Computed values

Within HISS, the (001) surface of ScGa2AlO6 (C2/c) (10.3 Å film) is found to have a conduction band minimum below the vacuum level of 3.06 eV.

Within HSE06, the (010) face of Al₄GaP₃As₂ (#8) (d_slab = 5.9 Å) is found to have an E_surf of 0.95 J/m².

A Zn substitutional on B in Ga2BP3 (Cm) (on 1 of 6 sublattice sites) was studied in r²SCAN, where its calculated widest DOS gap near the Fermi level E_F equals 1.266 eV and its calculated energy separation between the highest filled and lowest empty states equals 0.000 eV.

A neutral K vacancy in K2AgVCl6 (P-3m1) (30-atom cell, from the pure elements) was studied in r²SCAN (remark: doubtful: the reference from which the result counts may be unsound), where its defect formation enthalpy ΔH_f equals 3.63 eV.

A neutral O vacancy in Ba2CdTeO6 (Fm-3m) (30-atom cell, from the pure elements) was studied in r²SCAN, where its defect formation enthalpy ΔH_f equals 3.71 eV.

Ru substituting for Ir in La2IrGe3 (P6/mmm) (1 in 4) was studied in r²SCAN, where its DOS within ~0.4 eV of E_F equals 0.444 states/eV per atom.

Within r²SCAN+rVV10, Ga₄Al₃P₃As₄ (#160) is found to have an enthalpy of formation of -0.54 eV atom⁻¹.

Within HSE06, the Bi(Mg) defect (site 2 of 2) in MgS (#59) (substituted fraction x = 1/24) is found to have a unit-cell edge length a of 4.062 Å, a b-axis length of 12.49 Å, a unit cell dimension c of 5.887 Å, an average bond length at the dopant site (4 nearest neighbors) of 2.820 Å and a volumetric strain based on volume per atom of 1.559 %.

Within SevenNet-l3i5 (machine-learned potential), Fe₂Pt₂PdNi (#8) is found to have a lowest q = 0 optical phonon frequency ν_opt (minus sign if imaginary) of 59.14 cm^-1.

The neutral V(S) defect in Ba₃In₂O₄S₂ (#139) (33-atom supercell, elemental reference states) was studied in LDA (remark: doubtful: it includes the strain energy of another functional's geometry), where its defect formation enthalpy ΔH_f equals 2.59 eV.

CaCo2As2 (P4/nmm) was studied in PBEsol, where its net magnetic moment μ equals 0.10 Bohr magnetons per atom.

Within r²SCAN+D3(BJ), ordered In₀.₆Ga₀.₄As (#5) is found to have an electron band mass of 0.03 m₀. When In0.6Ga0.4As (alloy, F-43m) is measured, the electron mass is 0.038 m_e (300 K, n-type, n = 1e18 to 1e19 cm-3, infrared reflectivity).

Within SG4, the Cd(Nb) defect in Ba₂LaNbO₆ (#12) (substituted fraction x = 1/4) (remark: doubtful) is found to have a calculated widest DOS gap near the Fermi level E_F of 2.552 eV.

Mn substituting for Ge in alpha-GeSe (Pnma) (1 in 16) was studied in GW (G0W0 from r²SCAN), where its calculated widest DOS gap near the Fermi level E_F equals 1.301 eV and its calculated energy separation between the highest filled and lowest empty states equals 1.301 eV. Experimentally, undoped GeSe (Pnma) has a band gap of 1.2 eV (optical).

Within HSE06, the neutral V(Sc) defect (site 3 of 3) in Sc₂GeO₅ (#15) (48-atom supercell) (remark: doubtful: two programs disagree under PBEsol) is found to have a calculated widest DOS gap near the Fermi level E_F of 3.434 eV and a cell spin magnetic moment of 3 μB.

Bi substituting for Ge (site 4 of 4) in SnGe (Cm) (1 in 16) was studied in optB88-vdW, where its DOS within ~0.4 eV of E_F equals 0.235 states/eV per atom.

Ta₂CSeS (#10) was studied in rVV10, where its average volume per atom equals 17.2 Å^3/atom.

Within HISS+SOC, the (110) face of BaCaHgBi₂ (#36) (d_slab = 9.4 Å) is found to have a conduction band minimum below the vacuum level of 3.26 eV.

The (101) face of Cr₃B₂ (#127) (d_slab = 7.6 Å) was studied in HSE06, where its DOS within ~0.2 eV of E_F equals 0.434 states/eV per atom.

The Cl(Se) defect (site 1 of 2) in Li₂BaSiSSe₃ (#8) (substituted fraction x = 1/12) was studied in PBEsol, where its cell spin magnetic moment equals 1 μB and its largest local spin magnetic moment μ_spin equals 0.246 μB.

The (110) face of MnAgAl₂ (#123) (d_slab = 9.8 Å) was studied in PBEsol+DMFT, where its largest persistent d-electron local moment in the paramagnet equals 3.313 μB and its largest unscreened (instantaneous) d-shell local moment equals 3.490 μB.

A thin (001)-oriented layer of Fe₄Co₃ (~10 Å thick ({100} of the parent cubic lattice), outermost Fe replaced by Cr) was studied in PBEsol, where its E_vac − E_F equals 4.08 eV.

TaVSi₂As₂ (#99) was studied in PBEsol+DMFT, where its largest persistent d-electron local moment in the paramagnet equals 0.125 μB and its largest unscreened (instantaneous) d-shell local moment equals 1.799 μB.

Within HSE06, the (110) surface of HgZn2S3 (Cmc21) (7.6 Å film) is found to have a calculated minimum direct band gap of 2.829 eV.

MgRh₂Bi₄ (#166) was studied in rev-vdW-DF2 (remark: doubtful: it includes the strain energy of another functional's geometry), where its enthalpy of formation equals -0.05 eV atom⁻¹.

Within r²SCAN, K₂BaTa₃O₉ (#164) is found to have a unit-cell edge length a of 5.692 Å and a unit cell dimension c of 6.978 Å.

Within PBEsol, the (010) face of Fe₂CoPt₃ (#65) (d_slab = 17.0 Å) is found to have a DOS within ~0.2 eV of E_F of 0.909 states/eV per atom, an electron spin polarization in an energy window around E_F of -52.72 % and a largest local spin magnetic moment μ_spin of 3.140 μB.

Hf₂Zr₃C₂N₃ (#139) was studied in PBEsol, where its elastic stiffness constant C33 equals 569.0 GPa, its elastic stiffness constant C44 equals 164.1 GPa, its ν_H equals 0.210, its polycrystalline longitudinal elastic wave velocity v_l equals 7.295 km s⁻¹, its transverse acoustic velocity v_T in polycrystalline form equals 4.417 km s⁻¹ and its Debye temperature derived from elastic moduli equals 635.2 K.

Within SevenNet-l3i5 (machine-learned potential), CaHf₃N₄ (#194) is found to have an incompressibility of 204 GPa.

Within LDA, TiNbCo2Cu (Pmc21) is found to have an enthalpy of formation of -0.20 eV atom⁻¹.

Within r²SCAN, Sr₂CoReO₆ (#14) (remark: not the ground state) is found to have a unit-cell edge length a of 5.591 Å, a b-axis length of 5.562 Å, a unit cell dimension c of 9.632 Å, a theoretical density of 7.026 g/cm3, a mean distance to the closest neighbouring atom of 2.052 Å and a conventional unit-cell parameter β of 125.4 °.

Within PET-OMAD-S (machine-learned potential), Ti₁₀Sn₇ (#162) is found to have an elastic stiffness constant C44 of 53.07 GPa, a ν_H of 0.267, a polycrystalline longitudinal elastic wave velocity v_l of 5.129 km s⁻¹, a transverse acoustic velocity v_T in polycrystalline form of 2.892 km s⁻¹ and a Debye temperature derived from elastic moduli of 361.3 K.